formula  symmetry  system  expt.  theory  remark  result
TaAl12  Im-3  (001) surface, 11.5 Å film  -  DFT (PBEsol)  doubtful: it includes the strain energy of another functional's geometry  surface energy σ 1.21 J m⁻²
ordered NiGe0.5Si0.5 (010) surface  Pmc21  16.9 Å film  -  DFT (PBE)  -  average DOS within approximately ±0.2 eV of the Fermi level 0.428 states/eV per atom
Ge5Si  R3  neutral Ge vacancy (V_Ge) (site 6 of 6), 24-atom cell, Ge-rich  -  MACE-MPA-0 (machine-learned potential)  -  defect formation energy 2.33 eV
Co2NiSi6  I4/mmm  (100) surface, 7.5 Å film  -  DFT (r2SCAN)  -  surface energy σ 1.84 J m⁻²
Ga2AlAs3 (100) surface  I-4m2  10.2 Å film  -  DFT-LDA  -  EA 4.50 eV
HfVSi4 (010) surface  Amm2  5.4 Å film  -  DFT (r2SCAN)  -  workfunction 4.63 eV
tantalum monophosphide  I41md  -  -  DFT (PBE)  -  atomic volume 15.9 Å³ per atom
NiVTe4  P21/m  (010) surface, 7.2 Å film  -  DFT (PBEsol)  -  average DOS within approximately ±0.2 eV of the Fermi level 0.620 states/eV per atom
ordered Mg0.5Zn0.5O (110) surface  P4/mmm  6.3 Å film  Mg0.5Zn0.5O (alloy): band gap 4.5 eV (film)  DFT-LDA  -  computed energy band gap 1.26 eV
MgSn3O4  Cm  -  -  PBE+D3(BJ)  -  atomic volume 16.0 Å³ per atom
Ge3BrI5  P3m1  neutral Ge vacancy (site 3 of 3), 36-atom cell  -  rVV10  doubtful: the moment doesn't fit the electron count, so bands are partly filled on this k-mesh  computed maximum gap around the Fermi energy 1.535 eV; computed energy separation between the highest filled and lowest empty states 0.000 eV
A-type Y2O3  P-3m1  (11-20) surface, 3.6 Å film  -  DFT (PBEsol)  -  nearest-neighbor distance averaged over all atoms 2.108 Å; height difference between the highest and lowest nuclei in the film 2.051 Å; closest atom–atom distance 2.084 Å
LiMoC2 (11-20) surface  R-3m  4.6 Å film  -  DFT-LDA  -  computed energy band gap 0.00 eV
NiAs-type nickel monoantimonide (10-10) surface  -  13.7 Å film  -  DFT (PBEsol)  -  average DOS within approximately ±0.2 eV of the Fermi level 0.643 states/eV per atom
B3 zinc(II) oxide  -  -  ZnO (P63mc): longitudinal speed of sound 6.4 km/s (300 K), transverse speed of sound 2.86 km/s (298 K); ZnO (wurtzite, P63mc): Debye temperature 415.8 K (single crystal, 293 K, from elastic constants, ultrasonic pulse); ZnO (zincite, P63mc): Poisson's ratio 0.357 (polycrystal, 298 K, 99% dense, ultrasonic interferometry)  BLYP  -  VRH Poisson's ratio 0.335; longitudinal sound velocity vl (polycrystalline) 6.255 km s⁻¹; vt (polycrystal) 3.113 km s⁻¹; θD from the mean sound velocity 445.0 K
NaNbO3  C2/c  -  NaNbO3 (Pbcm): volume 11.88 Å³/atom (diffraction)  DFT (PBEsol)  -  atomic volume 13.8 Å³ per atom
ScIn6GaO12  R3  -  -  DFT (PBEsol)  -  formation energy -1.92 eV atom⁻¹
thallous oxide  R-3m  sheet, 2 layers  -  r2SCAN+rVV10  -  valence band maximum below the vacuum level 4.97 eV
CuAu-ordered GaAs0.5P0.5  -  -  -  GFN1-xTB (tight binding)  -  atomic volume 23.2 Å³ per atom
Si5C  P3m1  B substituting for C, 1 in 4  -  DFT (PBE)  -  unit cell dimension a 3.598 Å; lattice constant c 9.120 Å; average distance from the dopant site to its 4 nearest neighbors 2.124 Å; per-atom volume change ΔV/V0 0.369 %
Al5InP3As3  Cm  -  -  DFT (PBEsol)  -  computed minimum direct energy gap 1.569 eV
InSc2N3 (11-20) surface  P3m1  6.9 Å film  -  optB88-vdW  -  valence band maximum below the vacuum level 4.34 eV
alpha-lead difluoride  -  -  PbF2 (CaF2 type, Fm-3m): band gap 5.0 eV (approximate)  HSE06@PBE  -  computed minimum direct energy gap 5.836 eV
TiBiRu2O6  R3  -  -  MACE-MPA-0 (machine-learned potential)  -  incompressibility 186 GPa
rhombohedral cadmium metastannate  -  -  a = 5.453, c = 14.96 Å (ilmenite, 298 K)  DFT-LDA  -  unit cell dimension a 5.438 Å; lattice constant c 14.73 Å
ordered W0.5Mo0.5  P2/m  -  -  DFT (PBE)  doubtful: it includes the strain energy of another functional's geometry  formation energy 0.01 eV atom⁻¹
GaScAl2O6  R3  Sn substituting for Sc, 1 in 4  -  TASK  -  M_tot per cell 1 μB; maximum site-projected spin moment 0.355 μB
ordered ZnSe0.4Te0.6  Cm  In dopant on a Zn site (In_Zn) (site 1 of 5), 1 in 15  -  DFT (PBEsol)  doubtful: it includes the strain energy of another functional's geometry  substitutional energy 1.24 eV
HfSc5FeSb2  Amm2  -  -  DFT (PBEsol)  -  ρ 6.245 g/cm^3; nearest-neighbor distance averaged over all atoms 2.775 Å; unit cell dimension a 3.773 Å; unit-cell edge length b 13.06 Å; lattice constant c 7.581 Å; average distance between Sc and its 2 nearest neighbours 2.757 Å
SnGe2O6  C2  -  -  rigid-ion Morse (force field)  -  Hill shear modulus 13.39 GPa; Young's modulus (Voigt–Reuss–Hill average) 26.50 GPa; max. Γ phonon freq. (computed cell) 1012 1/cm; VRH Poisson's ratio -0.010; longitudinal sound velocity vl (polycrystalline) 2.696 km s⁻¹; vt (polycrystal) 1.916 km s⁻¹
MgCu2-type SrAl2  Fd-3m  -  -  vdW-DF-cx  doubtful: the average over energy may be far from the value at the Fermi level itself, and can even change the other way  average DOS within approximately ±0.4 eV of the Fermi level 0.552 states/eV per atom
orthorhombic Ag2SO4  Fddd  (010) surface, 11.3 Å film  -  MACE-MPA-0 (machine-learned potential)  -  surface energy σ 0.21 J m⁻²